F2SnSr3 (Cmcm), at p = 1 GPa by evGW0@r²SCAN -> strong-absorption edge at α = 10 × 10⁴ cm⁻¹ 2.075 eV, reflectance at 589 nm 41.43 %, index of refraction n for 589 nm light 4.532, extinction coefficient k at 589 nm 0.589, index of refraction n for 193 nm light 1.052, extinction coefficient k at 193 nm 1.191
BiF6In (R-3) by PBEsol (remark: doubtful: it relaxed to a cell whose proportions differ from the given one's by over 8%) -> elastic stiffness constant C13 11.01 GPa, elastic stiffness constant C33 37.63 GPa, elastic stiffness constant C44 21.47 GPa, Voigt-Reuss-Hill Poisson ratio ν_VRH 0.049, polycrystalline longitudinal elastic wave velocity v_l 2.275 km/s, v_t (polycrystal) 1.566 km/s
H4O2SSeSi2 (Pc), at p = 1 GPa by HSE06+BSE -> binding energy E_b of the lowest-energy direct exciton 1.377 eV, optical gap (lowest bright exciton) 3.821 eV, refractive index at λ = 589 nm from the Bethe–Salpeter equation 2.212
AgCuS (Ima2) by PBEsol+D3(BJ) -> computed bandgap energy 0.30 eV [experimental value: AgCuS (room-temperature orthorhombic (beta), Cmc21): band gap = 0.9 eV (optical diffuse reflectance)]
Bi3Sb (Im-3m) by MACE-MPA-0 (machine-learned potential) -> isotropic shear modulus μ (Hill approximation) 16.67 GPa, E_Hill 44.32 GPa, Voigt-Reuss-Hill Poisson ratio ν_VRH 0.329
AgCsO (I4/mmm) by optB88-vdW -> atomic volume 27.7 A^3/atom [experimental value: volume = 26.96 Å³/atom (diffraction)]
GeO3Ti (P4mm), at p = 12 GPa by HSE06 -> electron band mass 0.36 mₑ
AlAsC2Mn4 (P-6m2), ferromagnetically ordered by HSE06 (remark: doubtful; without LO-TO splitting) -> highest-frequency Γ mode without LO–TO splitting 561 cm^-1
Hf2SZr (Cmcm) by r²SCAN -> formation enthalpy -0.85 eV atom⁻¹
Hf5Pd2 (I4/mmm) by PET-OMat-S (machine-learned potential) (remark: without LO-TO splitting) -> highest-frequency Γ mode without LO–TO splitting 156 cm^-1
zircon-type lutetium orthovanadate, uniaxial strain ∥ [110]: -0.5% by HLE16 -> computed bandgap energy 2.85 eV [experimental value: unstrained LuVO4 (I41/amd): band gap = 3.87 eV (luminescence excitation spectra)]
germanium monosulfide (Imma), at p = 3 GPa by r²SCAN+D3(BJ) -> maximum first-shell bond length around germanium 2.421 Å, relative change in volume ΔV/V_0 -9.306 %